Calculated properties

Cs3Rh2I9 [P-3m1] by r2SCAN+rVV10 -> theoretical band gap 0.3 eV
GaAlO3 [R3c] by r2SCAN meta-GGA -> theoretical band gap 4.8 eV; vs measured: GaAlO3 (alloy, R-3c): band gap 6.45 eV (film, XPS energy-loss onset)
CdBr2 [I-42d] by HSE06 hybrid DFT -> theoretical band gap 3.7 eV; vs measured: CdBr2 (R-3m): band gap 4.47 eV
tetragonal ThAs2 by r2SCAN meta-GGA -> theoretical band gap 0.0 eV
wurtzite MgTe by HSE06 hybrid DFT -> theoretical band gap 3.4 eV; vs measured: band gap 3.49 eV (β, wurtzite, direct)
Y2CuP2I [R3m] by r2SCAN+rVV10 -> theoretical band gap 0.1 eV
delafossite AgInO2 [R-3m] by DD-r2SCANH with spin-orbit coupling -> theoretical band gap 2.2 eV; vs measured: band gap 2.05 eV (3-layer polytype, powder, diffuse reflectance)
Na2Ba4V2O9(O2) [P-1] by r2SCANh -> theoretical band gap 3.6 eV
Au2Cd2Pb [I4/mmm] by r2SCAN meta-GGA -> theoretical band gap 0.0 eV
γ-CuI [F-43m] by HSE06 hybrid DFT -> theoretical band gap 2.7 eV; vs measured: band gap 2.95 eV
beta-Au2CuAl by r2SCAN meta-GGA -> theoretical band gap 0.0 eV
TlAlSi2As4 [Ima2] by r2SCAN+rVV10 -> theoretical band gap 1.2 eV
Na2ZnS2 [Ibam] by HSE06 hybrid DFT -> theoretical band gap 3.7 eV
Pd2TlPb4Bi [Cc] by r2SCAN+rVV10 -> theoretical band gap 0.0 eV
NaInSi2O6 [C2/c] by HSE06 hybrid DFT -> theoretical band gap 5.7 eV